With diffusion Monte Carlo on cohesion (with LDA's fixed nodes, against r2SCAN+rVV10), we obtain for alpha-TeO$_{2}$ a correction by diffusion Monte Carlo to the cohesive energy of -0.38 eV per atom.

With PBE, we obtain for OsLaSi [P4/nmm] a net moment of 0.00 μB per atom.

Calculations on NaPF$_{6}$ [P$\bar{3}$1c] with r²SCAN yield a shear modulus of 10 GPa and a Young's modulus of 25 GPa.

Calculations on Co2In2Cr7S16 [R3m] with HSE06 yield a calculated band gap of 1.50 eV.

Calculations on Th$_{2}$N$_{2}$Te [I4/mmm] with optB86b-vdW yield a volume of 21.8 Å³ per atom. Experimentally, Th2N2Te (I4/mmm) has a volume of 21.81 Å³/atom (diffraction).

With r²SCAN, we obtain for Pb2MgTeO6 [R-3] a volume of 12.7 Å³ per atom. When Pb2MgTeO6 (Fm-3m) is measured, the volume is 12.79 Å³/atom (diffraction).

Calculations on LiYGeO4 [Pnma] with HSE06 yield a calculated band gap of 5.78 eV.

Calculations on OsNa$_{5}$O$_{6}$ [C2/m] with r²SCAN yield a density of 4.70 g/cm³, an energy above competing phases of -115 meV/atom and a cohesive energy of 4.17 eV/atom.

With the learned potential PET-OMATPES, at its own relaxed structure and not DFT's, we obtain for TiFeSiO$_{5}$ [C2/c] a volume in a learned potential, at its own relaxed structure of 11.24 Å³ per atom, a formation energy in a learned potential, at its own relaxed structures of -2.689 eV per atom and an energy above rivals in a learned potential, at its own relaxed structures of 0.0 meV per atom.

Calculations on KYbO2 [I-42d] with r²SCAN yield a volume of 19.6 Å³ per atom.

Calculations on Mn5Co2PtAs2 [P42/mmc] with PBE with spin-orbit coupling in second variation yield an orbital moment of the most magnetic atom in PBE of 0.016 μB.

With PBE, we obtain for ZnLi$_{7}$Si [P3m1] a density of 1.67 g/cm³, an energy above competing phases of 15 meV/atom, a cohesive energy of 2.04 eV/atom and a states at Fermi level of 0.39 per eV per atom.

Calculations on KAsO$_{3}$ [P2$_{1}$2$_{1}$2$_{1}$] with DD-r2SCANH with spin-orbit coupling yield an excess of the least direct gap over the band gap by DD-r2SCANH of 0.05 eV.

Calculations on MgS2O7 [P-1] with r²SCAN yield a calculated least direct gap of 6.62 eV.

Calculations on TcO2 [P21/c] with r²SCAN yield a density of 6.67 g/cm³, an energy above competing phases of -381 meV/atom and a cohesive energy of 5.65 eV/atom. In experiments on it, the density is 6.9 g/cm³.

Calculations on UO2(O2)·4H2O [C2/c] with r2SCAN+rVV10 yield a density of 3.90 g/cm³, an energy above competing phases of 18 meV/atom and a cohesive energy of 4.30 eV/atom. Measurements on it find a density of 3.64 g/cm³ (studtite, calculated from lattice constants, X-ray cell).

With r2SCAN+rVV10, we obtain for YbOCl [R-3m] a density of 6.81 g/cm³, an energy above competing phases of -114 meV/atom and a cohesive energy of 5.28 eV/atom.

With DD-r2SCANH with spin-orbit coupling, we obtain for double perovskite NbInBa$_{2}$O$_{6}$ a calculated band gap of 5.94 eV.

With r²SCAN, we obtain for Mn$_{5}$CuNa$_{4}$O$_{10}$ [C2/m] a density of 4.56 g/cm³, an energy above competing phases of 48 meV/atom and a cohesive energy of 4.55 eV/atom.

With r2SCAN+U+rVV10, we obtain for CoIBr [Cc] a largest altermagnetic splitting of 0.25 eV, a mean altermagnetic splitting of 0.063 eV and a lead of the best altermagnetic order over the best other of 6.5 meV per magnetic atom.

Calculations on ScHTe [P$\bar{6}$m2] with r²SCAN yield a bulk modulus of 80 GPa.

Calculations on Na2UTiO6 [P21/c] with r²SCAN yield a volume of 12.2 Å³ per atom.

Calculations on CoMn2O4 [I41/amd] with r2SCAN+rVV10 yield a net moment of 0.71 μB per atom. Measurements on CoMn2O4 (spinel) find a saturation moment per atom of 0.014 μB (4 K).

Calculations on NdTaON2 [Pnma] with PBE yield an energy of formation of -1.85 eV per atom.

With r2SCAN+rVV10, we obtain for KCu$_{2}$(SO$_{4}$)$_{2}$(OH)·H$_{2}$O [Cm] a density of 3.51 g/cm³, an energy above competing phases of -18 meV/atom and a cohesive energy of 4.22 eV/atom.

With r²SCAN, we obtain for TiZr$_{2}$NS$_{2}$ [P6$_{3}$/mmc] an energy of formation of -1.77 eV per atom.

With r2SCAN+rVV10, we obtain for CsAg2GaF6 [R3] a density of 5.68 g/cm³, an energy above competing phases of 49 meV/atom and a cohesive energy of 3.82 eV/atom.

Calculations on PbRhSc$_{2}$ [Fm$\bar{3}$m] with PBEsol yield a density of 8.49 g/cm³ and a states at Fermi level of 0.76 per eV per atom.

With r2SCAN with independent particles and G0W0's gap, at 589 nm, we obtain for TiP$_{2}$S$_{6}$ [Fdd2] (gap: G0W0, wavelength: 589, thickness: 500) a refractive index at 589 nm, if that lies below the direct gap of 2.61 and a birefringence at 589 nm, if that lies below the direct gap of 0.420.

With r²SCAN, we obtain for PaYRa$_{2}$O$_{6}$ [I4/m] a density of 8.33 g/cm³, an energy above competing phases of -101 meV/atom and a cohesive energy of 6.63 eV/atom.

With HSEsol, we obtain for InRb$_{2}$Br$_{5}$ [I4mm] a volume of 38.5 Å³ per atom.

With r2SCAN+U, we obtain for Li3AlMo2O6 [C2/m] a magnetisation of 0.00 T.